compound, symmetry, theory, volume [Å³ per atom], measured
Mg2CdHgSe4, "P3m1, No. 156", hybrid DFT (HSE06), 28, -
NaCdP, "F-43m, No. 216", DFT (r2SCAN), 22, -
MgZnTe2, "Pna21, No. 33", r2SCAN+D3(BJ)-ATM, 31, -
Ni3Al2ZnGa, "C2/m, No. 12", MACE-MPA-0 (machine-learned potential), 14, -
SrMgAl4, P6/mmm, DFT (PBEsol), 22, -
V16ON, "Cmmm, No. 65", r2SCAN+D3(BJ), 12, -
Ru2Ni3Al3Si2, "Amm2, No. 38", MACE-MPA-0 (machine-learned potential), 12, -
CoAg2Al2, R3m, EAM (force field), 16, -
Ga2SiSe, "I-42d, No. 122", DFT (PBEsol), 23, -
Sc2Ti2Sn2O, I4/mmm, MACE-MPA-0 (machine-learned potential), 19, -
δ-Al3Ni2, "P-3m1, No. 164", DFT (r2SCAN), 14, -
CdSe, "Pmmn, No. 59", DFT (r2SCAN), 31, CdSe (P63mc): volume = 28.05 Å³/atom (diffraction)
Sc4Pt2Ag, "R-3m, No. 166", SevenNet-l3i5 (machine-learned potential), 21, -
SrMgPd2, "R-3m, No. 166", DFT (PBEsol), 23, -
K2PbMoWO8, "R3m, No. 160", GAM, 18, -
Rh2PdZn3, "P4/mmm, No. 123", PET-MAD-S 1.6 (machine-learned potential), 13, -
zinc-blende GaBi, -, DFT (LDA), 31, -
Ni2Si, "P-62m, No. 189", MACE-MPA-0 (machine-learned potential), 11, Ni2Si (P63/mmc): volume = 10.22 Å³/atom (diffraction)
YInSe2, "R3m, No. 160", MACE-MPA-0 (machine-learned potential), 30, -
Bi3S4, "C2/m, No. 12", r2SCAN+D3(BJ), 26, -
Ba3In2O4S2, "I4/mmm, No. 139", r2SCAN+D3(BJ)-ATM, 20, -
AgAl, "Pm-3m, No. 221", hybrid DFT (HSE06), 17, AgAl (R-3m): volume = 17.18 Å³/atom (diffraction)
Hf4TaNb3N4, I4mm, r2SCAN+SOC, 14, -
BaCuSn3, "I4mm, No. 107", DFT (PBEsol), 26, -